First-principles data

Task: estimate the PBEsol result for Al<sub>2</sub>NiLa in Cmcm (compare: elements).
Answer: V<sub>PBEsol</sub> 19.26 Å³/atom and E<sub>f</sub> (PBEsol) -0.569 eV per atom

Q: What does PBEsol give for delafossite-type CuNdO<sub>2</sub> (compare: mixture) (remark: 4f levels left out)?
A: The V<sub>PBEsol</sub> is 16.93 Å³/atom and the E<sub>f</sub> (PBEsol) is -2.236 eV per atom.
As measured, it has a volume of 16.99 Å³/atom (diffraction).

Task: estimate the PBEsol result for NiLu<sub>2</sub>Ge<sub>3</sub> in P6/mmm (compare: mixture).
Answer: V<sub>PBEsol</sub> 18.14 Å³/atom and E<sub>f</sub> (PBEsol) -0.698 eV per atom

Task: estimate the PBEsol result for NaCl-type LaTe (compare: elements).
Answer: V<sub>PBEsol</sub> 32.62 Å³/atom and E<sub>f</sub> (PBEsol) -1.602 eV per atom
In the lab, LaTe (Fm-3m) shows a volume of 33.11 Å³/atom (diffraction) and a formation enthalpy of -279.2 kJ/mol (298 K, Knudsen effusion mass spectrometry).

Q: What does PBEsol give for MgLiFrI<sub>4</sub> in I222 (compare: mixture)?
A: The V<sub>PBEsol</sub> is 44.42 Å³/atom and the E<sub>f</sub> (PBEsol) is -1.214 eV per atom.

Q: What does PBEsol give for HfLuRbO<sub>4</sub> in Pmc2<sub>1</sub> (compare: mixture)?
A: The V<sub>PBEsol</sub> is 14.10 Å³/atom and the E<sub>f</sub> (PBEsol) is -3.113 eV per atom.

Task: estimate the PBEsol result for BaZn2 in Imma (compare: mixture).
Answer: V<sub>PBEsol</sub> 24.41 Å³/atom and E<sub>f</sub> (PBEsol) -0.180 eV per atom

Q: What does PBEsol give for ordered W<sub>0.8</sub>Mo<sub>0.2</sub>C in P-6m2 (compare: mixture)?
A: The V<sub>PBEsol</sub> is 10.26 Å³/atom and the E<sub>f</sub> (PBEsol) is -0.231 eV per atom.

Q: What does PBEsol give for Hf<sub>2</sub>BiCsO<sub>6</sub> in Pmc2<sub>1</sub> (compare: mixture)?
A: The V<sub>PBEsol</sub> is 14.60 Å³/atom and the E<sub>f</sub> (PBEsol) is -2.661 eV per atom.

Task: estimate the PBEsol result for ThSr<sub>2</sub>O<sub>4</sub> in Pbam (compare: mixture).
Answer: V<sub>PBEsol</sub> 16.65 Å³/atom and E<sub>f</sub> (PBEsol) -3.272 eV per atom

Task: estimate the PBEsol result for YNaS<sub>2</sub> in R-3m (compare: mixture).
Answer: V<sub>PBEsol</sub> 22.09 Å³/atom and E<sub>f</sub> (PBEsol) -1.896 eV per atom
Experiment gives YNaS2 (R-3m) a volume of 22.49 Å³/atom (302 K, diffraction).

Q: What does PBEsol give for Sn<sub>2</sub>Ag<sub>3</sub>Y<sub>3</sub>Se<sub>8</sub> in R-3m (compare: mixture)?
A: The V<sub>PBEsol</sub> is 23.86 Å³/atom and the E<sub>f</sub> (PBEsol) is -0.973 eV per atom.

Task: estimate the PBEsol result for Pt<sub>2</sub>Mo in Immm (compare: mixture).
Answer: V<sub>PBEsol</sub> 14.87 Å³/atom and E<sub>f</sub> (PBEsol) -0.400 eV per atom
In experiments on it, the volume is 14.77 Å³/atom (diffraction).

Task: estimate the PBEsol result for CrO<sub>2</sub>F<sub>2</sub> in Fdd2 (compare: mixture).
Answer: V<sub>PBEsol</sub> 22.22 Å³/atom and E<sub>f</sub> (PBEsol) -1.960 eV per atom
Experiment gives CrO2F2 (P21/c) a volume of 12.49 Å³/atom (153 K, diffraction).

Q: What does PBEsol give for solid hydrogen peroxide (H<sub>2</sub>O<sub>2</sub>) in P4<sub>1</sub>2<sub>1</sub>2 (compare: mixture)?
A: The V<sub>PBEsol</sub> is 7.66 Å³/atom and the E<sub>f</sub> (PBEsol) is -0.617 eV per atom.
In the lab, it shows a volume of 8.24 Å³/atom (diffraction).

Task: estimate the PBEsol result for SiPN<sub>3</sub> in Cc (compare: mixture).
Answer: V<sub>PBEsol</sub> 11.30 Å³/atom and E<sub>f</sub> (PBEsol) -0.777 eV per atom

Q: What does PBEsol give for CaEr6Ir2Po2 in Imm2 (compare: mixture) (remark: 4f levels left out)?
A: The V<sub>PBEsol</sub> is 26.38 Å³/atom and the E<sub>f</sub> (PBEsol) is -0.801 eV per atom.

Task: estimate the PBEsol result for PbNaF<sub>3</sub> in R3c (compare: mixture).
Answer: V<sub>PBEsol</sub> 16.20 Å³/atom and E<sub>f</sub> (PBEsol) -2.464 eV per atom

Task: estimate the PBEsol result for CuBiSeCl<sub>2</sub> in Pnma (compare: mixture).
Answer: V<sub>PBEsol</sub> 22.48 Å³/atom and E<sub>f</sub> (PBEsol) -0.605 eV per atom

Q: What does PBEsol give for AuKO<sub>2</sub> in Immm (compare: structure)?
A: The V<sub>PBEsol</sub> is 19.24 Å³/atom and the E<sub>f</sub> (PBEsol) is -0.841 eV per atom.
In the lab, AuKO2 (Pmmm) shows a volume of 15.75 Å³/atom (diffraction).

Task: estimate the PBEsol result for Li<sub>2</sub>O in Fm-3m (compare: elements).
Answer: V<sub>PBEsol</sub> 8.00 Å³/atom and E<sub>f</sub> (PBEsol) -1.867 eV per atom
As measured, Li2O (Fm-3m) has a volume of 8.26 Å³/atom (diffraction) and a formation enthalpy of -596 kJ/mol (298 K).

Task: estimate the PBEsol result for RhCaLiCl<sub>6</sub> in P-31c (compare: mixture).
Answer: V<sub>PBEsol</sub> 21.77 Å³/atom and E<sub>f</sub> (PBEsol) -1.519 eV per atom